{"compound": "Cu₂HgSiSe₂S₂", "space_group": "C2", "method": "r2SCAN", "atomic volume [Å^3/atom]": 20.8}
{"compound": "full-Heusler Mn₂TiSi", "method": "r2SCAN", "atomic volume [Å^3/atom]": 11.9}
{"compound": "sodium cuprate(III) (NaCuO₂)", "space_group": "C2/m", "method": "r2SCAN+U", "atomic volume [Å^3/atom]": 11.3, "lab value": "volume 11.44 Å³/atom (diffraction)"}
{"compound": "Zr₉S₂", "space_group": "P2₁/c", "method": "r2SCAN", "atomic volume [Å^3/atom]": 20.6, "lab value": "Zr9S2 (I41/amd): volume 20.77 Å³/atom (diffraction)"}
{"compound": "K2GeSe2", "space_group": "P21/m", "method": "r2SCAN+rVV10", "atomic volume [Å^3/atom]": 30.2}
{"compound": "ordered LiW₂O₄I₁.₅Br₃.₅", "space_group": "P-1", "method": "r2SCAN+rVV10", "atomic volume [Å^3/atom]": 22.9}
{"compound": "KNbTe₂", "space_group": "P6₃/mmc", "method": "r2SCAN+rVV10", "atomic volume [Å^3/atom]": 27.9}
{"compound": "Mg4WO5", "space_group": "R-3m", "method": "r2SCAN+U", "atomic volume [Å^3/atom]": 9.4}
{"compound": "Re₂AgB₃", "space_group": "P-3m1", "method": "PBEsol", "atomic volume [Å^3/atom]": 10.7}
{"compound": "Na₂MgSn", "space_group": "P6₃/mmc", "method": "r2SCAN", "atomic volume [Å^3/atom]": 27.6, "lab value": "volume 27.85 Å³/atom (293 K, diffraction)"}
{"compound": "Hf3Ti", "space_group": "P-6m2", "method": "r2SCAN", "atomic volume [Å^3/atom]": 21.2}
{"compound": "Na₃Mg₃Sc₃TeSe₈", "space_group": "Cm", "method": "r2SCAN", "atomic volume [Å^3/atom]": 24.7}
{"compound": "Al2Si7C7N2", "space_group": "P3m1", "method": "r2SCAN", "atomic volume [Å^3/atom]": 10.4}
{"compound": "PmCu₂BS₄", "space_group": "I-42m", "method": "r2SCAN", "atomic volume [Å^3/atom]": 16.9}
{"compound": "Zr₄Ti₄Re", "space_group": "R3", "method": "r2SCAN", "atomic volume [Å^3/atom]": 19.6}
{"compound": "SrCuScTe3", "space_group": "Cmcm", "method": "r2SCAN+rVV10", "atomic volume [Å^3/atom]": 27.5}
{"compound": "ZrWO₅", "space_group": "P-1", "method": "r2SCANh", "atomic volume [Å^3/atom]": 12.2}
{"compound": "Ga₃W₂Mo₂Se₁₁", "space_group": "C2", "method": "r2SCAN+rVV10", "atomic volume [Å^3/atom]": 22.6}
{"compound": "BaNi₄O₈", "space_group": "R-3m", "method": "r2SCAN+U", "atomic volume [Å^3/atom]": 13.7}
{"compound": "hafnium oxysulfide (HfOS)", "space_group": "P6₃mc", "method": "r2SCAN+rVV10", "atomic volume [Å^3/atom]": 15.6}
{"compound": "Y₃Ni₂B₆", "space_group": "Immm", "method": "r2SCAN", "atomic volume [Å^3/atom]": 11.8}
{"compound": "La₄BiO₄I", "space_group": "Cmmm", "method": "r2SCAN", "atomic volume [Å^3/atom]": 23.1}
{"compound": "HfB₂O₅", "space_group": "P2₁", "method": "r2SCAN", "atomic volume [Å^3/atom]": 9.0}
{"compound": "Dy₆MgSc₂HfS₁₄", "space_group": "P2/m", "method": "r2SCAN+rVV10", "atomic volume [Å^3/atom]": 20.9}
{"compound": "orthorhombic perovskite barium titanate", "method": "r2SCANh", "atomic volume [Å^3/atom]": 12.9, "lab value": "volume 12.87 Å³/atom (diffraction)"}
{"compound": "lutetium chloride (LuCl₃)", "space_group": "R-3c", "method": "r2SCAN0", "atomic volume [Å^3/atom]": 26.9}
{"compound": "CaWO4", "space_group": "Cmcm", "method": "r2SCAN0", "atomic volume [Å^3/atom]": 14.7, "lab value": "CaWO4 (I41/a): volume 13.02 Å³/atom (298 K, diffraction)"}
{"compound": "Ba₂MgBi₂F₂", "space_group": "P4/nmm", "method": "r2SCAN+rVV10", "atomic volume [Å^3/atom]": 28.0}
{"compound": "AgTaO3", "space_group": "R-3c", "method": "r2SCAN", "atomic volume [Å^3/atom]": 12.1, "lab value": "AgTaO3 (R3c): volume 12.10 Å³/atom (diffraction)"}
{"compound": "Pd₃Pt₂GaI₂", "space_group": "I-4m2", "method": "r2SCAN", "atomic volume [Å^3/atom]": 21.0}
{"compound": "NaBaNb₂O₆", "space_group": "Fm-3m", "method": "r2SCAN", "atomic volume [Å^3/atom]": 13.1}
{"compound": "Sb₂TeS₂", "space_group": "Pnma", "method": "r2SCAN+D4", "atomic volume [Å^3/atom]": 29.7}